[DFT-HSE06] ZrAg₅O₃ (P31m): density of states within about 0.2 eV of the Fermi level = 0.123 states/eV per atom
[DFT-PBEsol] SiO₂ (C2), +1.5% uniaxial strain along [100], other dimensions held: calculated smallest direct gap = 5.688 eV [measured: unstrained SiO2 (P42/mnm): optical gap = 8.75 eV (single crystal, 290 K, optical absorption threshold)]
[DFT-PBEsol] YZnPO (R3̄m) (remark: without LO-TO splitting): highest zone-center phonon = 459 cm-1
[DFT-r2SCAN] HfAgGa₂ (P4/mmm): resistivity at 300 K = 14 μΩ cm
[DFT-r2SCAN] B2 RuAl, -2.4% uniaxial strain along [001]: density = 8.093 g/cm³, mean distance to the nearest neighbour = 2.575 Å, shortest distance from Ru to its first shell of neighbours = 2.575 Å, longest distance from Ru to its first shell of neighbours = 2.575 Å, mean transverse strain = 0.770 % [measured: unstrained RuAl (CsCl type (B2), Pm-3m): density = 7.87 g/cm³ (theoretical density)]
[DFT-r2SCAN] Mg₆GeO₈ (Fm3̄m), at 6 GPa (remark: without LO-TO splitting): highest zone-center phonon = 645 cm-1
[DFT-PBEsol] RbAgNa₂SeS (Imm2): hole mass (harmonic mean over directions) = 0.415 m_e
[DFT-r2SCAN] Co2PdNi2 (C2/m): formation energy = 0.0 eV/atom
[DFT-r2SCAN] hcp Cd, -0.75% uniaxial strain along [11-20] (remark: doubtful: the k-mesh, or the interpolation on it, may be too coarse): electron-phonon coupling constant λ = 0.691, electrons' mean free path at 300 K = 11.29 nm [measured: unstrained Cd (hcp, P63/mmc): electron–phonon coupling constant = 0.38]
[DFT-r2SCAN] MoTi₂Al (Fm3̄m), on the lattice of MoMn2Al: lowest optical phonon at the zone centre (negative if imaginary) = 205.8 cm⁻¹
[r2SCAN+rVV10] HfZnIn₂ (P4/mmm): density of states within about 0.2 eV of the Fermi level = 0.285 states/eV per atom
[DD-r2SCANH] MgV₂O₆ (C2/m), at 16 GPa: calculated band gap = 4.2 eV